Computed values

Within r2SCAN+D3(BJ)-ATM, Ga₂Sc₂AlN₅ in R3m (6 GPa) is found to have a mean electronic relative permittivity of 7.796 and a long-wavelength refractive index (mean over directions) of 2.792.

SrAl₂C₂ in P-3m1 was studied in DFT (PBEsol), where its elastic constant C13 equals 48.59 GPa, its elastic constant C33 equals 255.9 GPa, its elastic constant C44 equals 100.2 GPa, its Poisson's ratio (Hill average) equals 0.165, its longitudinal speed of sound in a polycrystal equals 8.142 km/s and its transverse speed of sound in a polycrystal equals 5.159 km/s.

Within PBEsol+SOC, Lu₂CoNi₃ in R-3m is found to have a net moment of 0.1 μB/atom.

Within PET-OMat-S (machine-learned potential), NbCo₂Zn in Fm-3m is found to have a volume of 13 Å³/atom.

Within MS2, WTiRu₂C₄ in Pmm2 is found to have a density of states within about 0.2 eV of the Fermi level of 0.255 states/eV per atom.

Within revTPSS, Lu₂Ni₂GeSi in P-6m2 (in the La₂Ni₂GeSi lattice) is found to have a density of states within about 0.2 eV of the Fermi level of 0.828 states/eV per atom.

Ca₂SSe in P4/mmm ((001) in-plane biaxial strain of +1.5%) was studied in r2SCAN meta-GGA, where its lattice constant a equals 4.183 Å, its lattice constant c equals 5.798 Å, its density equals 3.130 g/cm³, its mean distance to the nearest neighbour equals 2.899 Å, its shortest distance from Ca to its first shell of neighbours equals 2.899 Å and its longest distance from Ca to its first shell of neighbours equals 2.958 Å.

Within DFT (PBEsol), Sn₄CdSTe₄ in R3m is found to have a volume of 29 Å³/atom.

tin(II) selenide in I4/m was studied in r2SCAN meta-GGA, where its calculated band gap equals 1.3 eV. Experimentally, SnSe (Pnma) has a band gap of 0.88 eV (polycrystal, 95% dense, UV-Vis-NIR reflectance).

Rb4Li2BiSb in Amm2 (-1.5% uniaxial strain along [001]) was studied in PET-OMat-S (machine-learned potential) (remark: without LO-TO splitting), where its top optical phonon equals 414 cm-1.

Within HISS+SOC, LaInGaSn in Pmmm (remark: doubtful) is found to have a mean Fermi velocity of 6.565 10⁵ m/s.

TiNb₂Mo₅ in I4/mmm was studied in DFT (PBEsol), where its elastic constant C33 equals 406.1 GPa, its elastic constant C44 equals 69.53 GPa, its Poisson's ratio (Hill average) equals 0.331, its longitudinal speed of sound in a polycrystal equals 6.145 km/s, its transverse speed of sound in a polycrystal equals 3.091 km/s and its elastic Debye temperature equals 411.5 K.

Within HSEsol, Ta₃Nb₄ in I4/mmm is found to have a lowest optical phonon at the zone centre (negative if imaginary) of 33.90 cm⁻¹.

Within SevenNet-0 (machine-learned potential), strontium dioxide in Pa-3 is found to have a lowest optical phonon at the zone centre (negative if imaginary) of 68.36 cm⁻¹.

V2Fe in Cmcm was studied in MACE-MPA-0 (machine-learned potential), where its bulk modulus equals 194 GPa.

Within r2SCAN meta-GGA, Sc₂GaN₃ in P2₁/m is found to have a shear modulus (Hill average) of 123.6 GPa, a Young's modulus (Hill average) of 311.2 GPa, a Poisson's ratio (Hill average) of 0.259, a longitudinal speed of sound in a polycrystal of 8.581 km/s and a transverse speed of sound in a polycrystal of 4.896 km/s.

Within PET-MAD-S 1.6 (machine-learned potential), TiOs₂Si in Fm-3m (remark: without LO-TO splitting) is found to have a top optical phonon of 307 cm-1.

VMoN in P4/nmm was studied in HSE06 hybrid DFT, where its density of states within about 0.2 eV of the Fermi level equals 0.363 states/eV per atom.

Na₂LiAg₂AuC₆ in C2 was studied in r2SCAN meta-GGA (remark: doubtful: two programs disagree under PBEsol), where its mean distance from Au to its 2 nearest neighbours equals 1.981 Å.

LaYSc2Au4Si4 in C2/m was studied in r2SCAN meta-GGA, where its density of states within about 0.4 eV of the Fermi level equals 0.428 states/eV per atom.

Within r2SCAN meta-GGA, Ge₅Si₂C in Cmm2 (12 GPa) is found to have a lowest optical phonon at the zone centre (negative if imaginary) of 82.33 cm⁻¹.

Within HSEsol+SOC, hafnium monoboride in Cmcm is found to have a calculated band gap of 0.0 eV. Measurements on HfB (cubic, Fm-3m) find a band gap of 0 eV (a metal, no gap).

rubidium cadmium trichloride in P6₃/mmc was studied in DFT (PBEsol), where its energy of formation equals -1.5 eV/atom. In the lab, RbCdCl3 (Pnma) shows a formation enthalpy of -856.3 kJ/mol (by solution calorimetry).

Within r2SCAN meta-GGA, MnPt₅ in Cmmm ((010) in-plane biaxial strain of +1%) is found to have a lowest optical phonon at the zone centre (negative if imaginary) of 94.13 cm⁻¹.